Q: What does PW91 give for Ti2MoWSi8 [C222]?
A: The electronic DOS in a window of about ±0.4 eV centered on the Fermi energy is 0.360 states/eV per atom.

Task: estimate the PET-OMat-S (machine-learned potential) result for NbO2 (niobium(IV) oxide) [I41/amd] ((001) in-plane biaxial strain of -1.5%).
Answer: cell volume per atom 12 Å³/atom
In experiments on unstrained NbO2 (I41/a), the volume is 11.59 Å³/atom (diffraction).

Q: What does HSE06@PBE give for Rb2CaHfSe4 [C2/m]?
A: The computed lowest direct bandgap is 2.028 eV.

Q: What does SCAN give for Li2AuGa [F-43m]?
A: The computed VBM–CBM gap is 0.0 eV.